Computed values

CaGa2Sb2O7 in R32 was studied in SevenNet-l3i5 (machine-learned potential), where its atomic volume equals 16.4 Å3/atom.

CSiGe2 in Pmm2, no. 25 was studied in DFT (LDA), where its atomic volume equals 15.5 Å3/atom.

RhAlCu4 in P4/mmm, no. 123 was studied in DFT (r2SCAN), where its atomic volume equals 12.2 Å3/atom.

Within r²SCAN+rVV10, GaSiTe3 in C2/m, no. 12 is found to have an atomic volume of 29.4 Å3/atom.

Within HISS, Ga4AlN2Sb3 in R3m, no. 160 is found to have an atomic volume of 20.9 Å3/atom.

YGa in Cmcm, no. 63 was studied in PET-MAD-S 1.6 (machine-learned potential), where its atomic volume equals 24.0 Å3/atom. Experiment gives it a volume of 23.79 Å³/atom (diffraction).

TaNbCo4Al6 in I4/mmm (+1% biaxial strain in the (100) plane) was studied in BEEF-vdW, where its atomic volume equals 13.5 Å3/atom.

Within DFT (LDA), InGaTe in P3m1 (+2% uniaxial strain along [0001]) is found to have an atomic volume of 25.8 Å3/atom.

GeSi5C6 in P31m was studied in DFT (r2SCAN), where its atomic volume equals 10.6 Å3/atom.

Within DFT (r2SCAN), Rh2CuAl in P4/mmm, no. 123 is found to have an atomic volume of 12.9 Å3/atom.

Within DFT-PBEsol, Li3H3I2ClBr3 in Cm, no. 8 (under biaxial strain of +0.5% in the (001) plane) is found to have an atomic volume of 24.7 Å3/atom.

SnSiSe4 in P-1 was studied in BEEF-vdW, where its atomic volume equals 26.7 Å3/atom.

MnRh2Sn in I4/mmm, no. 139 was studied in rev-vdW-DF2, where its atomic volume equals 15.2 Å3/atom. Experimentally, MnRh2Sn (Fm-3m) has a volume of 15.20 Å³/atom (diffraction).

In4Al2As3Bi3 in P3m1, no. 156 was studied in DFT-PBEsol, where its atomic volume equals 30.8 Å3/atom.

Within DFT (r2SCAN), Nb6V4CrFe in C2/m, no. 12 is found to have an atomic volume of 15.2 Å3/atom.

ZrSn2Se4Te2 in P3m1 (-0.75% biaxial strain in the (0001) plane) was studied in HSE06+D3(BJ), where its atomic volume equals 25.7 Å3/atom.

Within r²SCAN+SOC, Ta3Mo2 in R-3m, no. 166 is found to have an atomic volume of 16.9 Å3/atom.

SrAgSi3 in Fmm2, no. 42 was studied in DFT (r2SCAN), where its atomic volume equals 19.7 Å3/atom.

ScPt2In in Fm-3m was studied in mBEEF, where its atomic volume equals 17.3 Å3/atom.

TaNb2Pt3Al6 in Cmmm was studied in HISS, where its atomic volume equals 15.4 Å3/atom.

kesterite-type Cu2ZnSnS4 (under biaxial strain of +1.2% in the (001) plane) was studied in PBEsol+D3(BJ), where its atomic volume equals 19.1 Å3/atom. Measurements on unstrained Cu2ZnSnS4 (I-4) find a volume of 20.02 Å³/atom (293 K, diffraction).

Within DFT (LDA), In3GaSbPAs2 in Cm, no. 8 is found to have an atomic volume of 26.9 Å3/atom.

Within PET-MAD-S 1.6 (machine-learned potential), Rb2ZrClI2Br3 in Fmm2, no. 42 is found to have an atomic volume of 37.1 Å3/atom.

Ti3TaAl2C2 in P3m1, no. 156 was studied in DFT (r2SCAN), where its atomic volume equals 13.9 Å3/atom.

Zn4SSe3 in I-42m, no. 121 (+2% [001] uniaxial strain) was studied in DFT (r2SCAN), where its atomic volume equals 22.0 Å3/atom.

Within PET-OMat-S+D3(BJ) (machine-learned potential), Mg7HgO8 in R-3m, no. 166 is found to have an atomic volume of 10.0 Å3/atom.

Within DFT (r2SCAN), Ba3SrHf4O12 in Amm2, no. 38 (under biaxial strain of +2.4% in the (001) plane) is found to have an atomic volume of 14.9 Å3/atom.

Within AM05, ZrP in R3m is found to have an atomic volume of 18.1 Å3/atom. Experiment gives ZrP (Fm-3m) a volume of 18.30 Å³/atom (diffraction).

Within MACE-MPA-0 (machine-learned potential), Mg3BN3 in P4/mmm (-1.6% biaxial strain in the (001) plane) is found to have an atomic volume of 10.6 Å3/atom. Measurements on unstrained Mg3BN3 (P63/mmc) find a volume of 12.46 Å³/atom (diffraction).

Ta4Cu3AgAl4 in P2/m, no. 10 was studied in DFT-PBEsol, where its atomic volume equals 14.6 Å3/atom.

Within DFT-PBEsol, CdSiO3 in R-3, no. 148 is found to have an atomic volume of 10.3 Å3/atom. Experiment gives CdSiO3 (P21/c) a volume of 12.62 Å³/atom (293 K, diffraction).

tetragonal rutile SnO2 (under biaxial strain of +1% in the (100) plane) was studied in rigid-ion Morse (force field), where its atomic volume equals 12.1 Å3/atom. Experimentally, unstrained SnO2 (P42/mnm) has a volume of 11.91 Å³/atom (diffraction).